vdW-DF-cx gives zircon (ZrSiO4) a polycrystalline shear modulus G of 102 GPa, a Young's modulus (isotropic average) of 265 GPa, an aggregate Poisson's ratio of 0.299, a C11 of 408 GPa, a C12 of 66.9 GPa and a C13 of 148 GPa. As measured, ZrSiO4 (I41/amd) has a shear modulus of 108.92 GPa (zircon, single crystal, 298 K, Hill average from single-crystal elastic constants, ultrasonic pulse), a Young's modulus of 195 GPa (zircon, ceramic, 298 K, monolithic, average of four samples, flexure load-deflection), a Poisson's ratio of 0.25 (zircon, 298 K), a C11 of 423.7 GPa (ultrasonic pulse superposition and phase comparison), a C12 of 75.3 GPa (zircon, 293 K, resonant ultrasound spectroscopy) and a C13 of 154.2 GPa (zircon, single crystal, 298 K).